## Sc2ZrO5 in #194
r²SCAN results
ΔH_f: -3.6 eV per atom

## ScRu2Ge2 in #139
r²SCAN results
V/N: 17 A^3/atom

## NbCrP3 in P21/m
r2SCAN+rVV10 results
density: 5.21 g cm⁻³
ΔE vs. competing phases: 65 meV/atom
crystal binding energy relative to isolated atoms: 4.88 eV per atom
total DOS at the Fermi energy: 0.13 per eV per atom

## Th4CoPd14In(001) in #12
PBEsol results
specific surface energy: 1.4 J m⁻²

## YMn2Co3 in P6/mmm
r²SCAN results
V/N: 15 A^3/atom

## Bi2Te3 in C2/m, no spin
r2SCAN+rVV10 results
V/N: 35 A^3/atom
experimental value: Bi2Te3 (R-3m): volume = 33.95 Å³/atom (diffraction)

## ordered Ba0.5Ca0.5AuAs(001) in #58
r2SCAN+rVV10 results
specific surface energy: 0.8 J m⁻²

## FeNi4GeTe2 in #160, double counting: fixed, kelvin: 600
r2SCAN+DMFT at 600 K with a fixed double counting results
magnetic-ion character at the poorer band edge in DMFT, set to 0 if gapless or if a wide band determines the gap: 0.00 %